Simulation summary

AM05 predicts that PdSe2 [P6_3/mmc, hexagonal] (under an applied pressure of 3 GPa) has a computed band gap of 0.00 eV. When PdSe2 (layered pentagonal, Pbca) at ambient pressure is measured, the band gap is 0.5 eV (optical transmission and reflection). optB88-vdW gives ordered In0.6Ga0.4As [I-4m2, tetragonal] ((100) in-plane biaxial strain of -1%) a computed band gap of 0.00 eV. LAK predicts that Ti6CN5 [C2/m, monoclinic] ((100) in-plane biaxial strain of +1.5%) has a computed band gap of 0.00 eV. GGA-PBE gives a 2D sheet of MgPbO2 a computed band gap of 2.72 eV. GGA-PBE gives wurtzite BeS (under an applied pressure of 10 GPa) a computed band gap of 3.35 eV. As measured, BeS (F-43m) at ambient pressure has a band gap of 5.5 eV. PBE+D3(BJ) gives TaPt4S10 [C2/m] (-3% biaxial strain in the (100) plane, other dimensions held) a computed band gap of 0.00 eV. GGA-PBEsol gives Ga3Te2S [P-3m1] (P-3m1 order with 17% unlike pairs) a computed band gap of 0.00 eV. HSE06 gives GaSe [P6_3/mmc, hexagonal] (in the GaTe lattice) a computed band gap of 0.64 eV. In experiments on unstrained GaSe (phase not stated), the band gap is 2.03 eV. HSEsol predicts that ordered Sn3P0.5As1.5 [R-3m, rhombohedral] has a computed band gap of 0.00 eV. GGA-PBEsol predicts that PbSi5C4Ge2 [R3, rhombohedral] (remark: doubtful: the gap is so narrow that the bands may be crossed or inverted) has a computed band gap of 0.06 eV. GGA-PBE predicts that AgCrS2 [R3m, rhombohedral] (+0.75% [1-100] uniaxial strain) has a computed band gap of 0.87 eV. HSE06 predicts that wurtzite SiC has a computed band gap of 3.19 eV. In the lab, it shows a band gap of 3.3 eV (2H, 298 K, indirect, approximate). r²SCAN predicts that Th2ZnN3 [Immm, orthorhombic] has a computed band gap of 0.00 eV. HSE06 predicts that cubic perovskite CsCaF3 has a computed band gap of 9.22 eV. PBE+D3+SOC gives rhombohedral LaOF [R-3m, rhombohedral] a computed band gap of 4.30 eV. HSE06 gives KLaZrO4 [P4/nmm, tetragonal] a computed band gap of 5.13 eV. LAK predicts that TaNbNi2Al4 [Cm, monoclinic] (under an applied pressure of 10 GPa) has a computed band gap of 0.00 eV. GGA-PBEsol predicts that Mn5O8 [C2/m, monoclinic] ((001) in-plane biaxial strain of +2%) (remark: doubtful: this method may have relaxed the cell to another structure than the given one) has a computed band gap of 0.00 eV. PW91 predicts that LuSbO4 [P2_12_12, orthorhombic] (remark: doubtful: it relaxed to a cell whose proportions differ from the given one's by over 8%) has a computed band gap of 1.08 eV. GGA-PBE gives ZrSiC2 [P3m1, trigonal] (+3% [1-100] uniaxial strain) a computed band gap of 0.83 eV. LDA predicts that ordered HfS1.5Se0.5 [P3m1, trigonal] (+1.12% shear deformation between [0001] and [11-20]) has a computed band gap of 0.42 eV. r²SCAN gives AuInAsCl [P3m1, trigonal] a computed band gap of 0.00 eV. HSE06 gives CuPt-ordered InGaP2 [R3m] a computed band gap of 1.32 eV. As measured, it has a band gap of 1.85 eV (CuPt-ordered, 298 K, ordered alloy, smallest gap observed). PBE0@PBE predicts that ordered Ge0.25Si0.75O2 [P2/m, monoclinic] has a computed band gap of 6.67 eV.